rock-salt zirconium carbide [Fm-3m, #225] | LDA | formation energy from the elements -0.93 eV/atom; vs measured: formation enthalpy = -184.6 kJ/mol, or -0.9566 eV/atom (fcc, 298 K)
Tl-2212 (Tl-2212) | r²SCAN, corrected for spin-orbit coupling | formation energy from the elements -1.70 eV/atom
trigonal Ba5Ta4O15 (barium tantalum oxide) [P-3m1, #164] | revPBE+D3 | formation energy from the elements -3.00 eV/atom
β-germanium disulfide [P21/c, #14] | r2SCAN | formation energy from the elements -0.39 eV/atom; vs measured: formation enthalpy = -125 kJ/mol (at 298 K, by fluorine bomb calorimetry)
V5Si3 [I4/mcm] | vdW-DF-cx | formation energy from the elements -0.61 eV/atom; vs measured: formation enthalpy = -462.2 kJ/mol, or -0.5988 eV/atom (tetragonal)
cubic strontium hexaboride (SrB6) [Pm-3m, #221] | SCAN | formation energy from the elements -0.50 eV/atom; vs measured: formation enthalpy = -50.4 kcal/mol (298 K)
monoclinic chromium(II) sulfide (CrS) [C2/c, #15] | HSE06+D3 (remark: D3 may have made this false) | formation energy from the elements -1.22 eV/atom; vs measured: formation enthalpy = -155.6 kJ/mol, or -0.8063 eV/atom (monoclinic, 298 K)
orthorhombic Na2Ga2GeS6 [Fdd2, #43] | BEEF-vdW | formation energy from the elements -0.85 eV/atom
vacancy-ordered double perovskite rubidium hexabromostannate [Fm-3m, #225] | PBE | formation energy from the elements -1.22 eV/atom
LaCuOTe [P4/nmm] | vdW-DF-cx | formation energy from the elements -1.95 eV/atom
Pb3(B3O7)(NO3) [Pnma] | optB86b-vdW | formation energy from the elements -1.72 eV/atom
monoclinic rhodium silicide (RhSi) [P21/c, #14] | r2SCAN | formation energy from the elements -0.82 eV/atom; vs measured: RhSi (P213): formation enthalpy = -122.17 kJ/mol, or -0.63312 eV/atom
Th3P4-type La3Se4 | revPBE+D3 | formation energy from the elements -2.09 eV/atom; vs measured: formation enthalpy = -1340 kJ/mol (298 K)
ilmenite cobalt titanate | HSEsol | formation energy from the elements -2.59 eV/atom; vs measured: formation enthalpy = -1207 kJ/mol (298 K)
matlockite-type barium fluorochloride [P4/nmm, #129] | LAK | formation energy from the elements -3.74 eV/atom
wurtzite CdS [P63mc] | rVV10 | formation energy from the elements -0.66 eV/atom; vs measured: formation enthalpy = -162 kJ/mol, or -0.84 eV/atom (α (hexagonal), 298 K)